Computed values

Au1 Pt2 [Fd3̄m] was studied in r2SCAN-L, where its mean atomic volume equals 17.5 Å³ per atom.
Within EAM (force field), Ag2 Ta3 [Fmmm] (remark: doubtful: it relaxed to a cell whose proportions differ from the given one's by over 8%) is found to have a mean atomic volume of 18.3 Å³ per atom.
Within PET-OMAD-S (machine-learned potential), Al1 Au1 S2 [R3̄m] is found to have a mean atomic volume of 19.0 Å³ per atom.
K1 Rb1 S1 [P4₂/mmc] was studied in MS-B86bl, where its mean atomic volume equals 39.2 Å³ per atom.
Within PET-MAD-S 1.6 (machine-learned potential), NbMo3 [Immm] is found to have a mean atomic volume of 16.3 Å³ per atom.
Within PBEsol, In1 Sc5 [P6̄2m] is found to have a mean atomic volume of 22.9 Å³ per atom.
Within PBEsol, orthorhombic lanthanum orthotantalate is found to have a mean atomic volume of 13.5 Å³ per atom. Experiment gives it a volume of 13.70 Å³/atom (diffraction).
Within HSE06, As1 La1 P4 Sc4 [Imm2] is found to have a mean atomic volume of 20.9 Å³ per atom.
ordered Rb₀.₅K₀.₅CaAs [P4mm] was studied in PBEsol, where its mean atomic volume equals 33.2 Å³ per atom.
Within HSE06, Rh2 Si1 Zn1 [P4/mmm] is found to have a mean atomic volume of 13.0 Å³ per atom.
Within HISS, Au2 Ca1 P1 [Cm] is found to have a mean atomic volume of 21.8 Å³ per atom.
Within r²SCAN, sphalerite zinc monoselenide (under uniaxial strain of +0.75% in the [110] direction) is found to have a mean atomic volume of 22.8 Å³ per atom. When unstrained ZnSe (F-43m) is measured, the volume is 22.55 Å³/atom (diffraction).